* Zr4RuRh (P4/mmm): MS-B86bl volume 19.1 Å³ per atom
* CoPt2Ni (P4/mmm): r²SCAN volume 13.3 Å³ per atom
* Y3Ag4Al2 (C2/m): r2SCAN+SOC volume 21.8 Å³ per atom
* TiMnO3-II, 5 GPa: r²SCAN volume 10.4 Å³ per atom [measured: TiMnO3 (R-3) at ambient pressure: volume = 10.89 Å³/atom (diffraction)]
* Ta6Mo (I4/mmm), 3 GPa: r²SCAN volume 17.5 Å³ per atom
* BiSbSeTe2 (C2), at 2 GPa: optB88-vdW volume 31.5 Å³ per atom
* D023 Pd3In, under biaxial strain of -0.5% in the (110) plane: GGA-PBEsol volume 15.6 Å³ per atom
* Sc2PtAl4Ge2 (I4/mmm): PET-OMat-S (machine-learned potential) volume 18.3 Å³ per atom
* double perovskite Ba2MgMoO6: PET-OMat-S (machine-learned potential) volume 13.7 Å³ per atom
* Ni5AuIn9 (P31m): HSE volume 18.3 Å³ per atom
* FePt4PdAs (P4/mmm): r²SCAN volume 15.6 Å³ per atom
* NbNi3 (R-3m): r²SCAN volume 12.1 Å³ per atom [measured: NbNi3 (Pmmn): volume = 12.32 Å³/atom (diffraction)]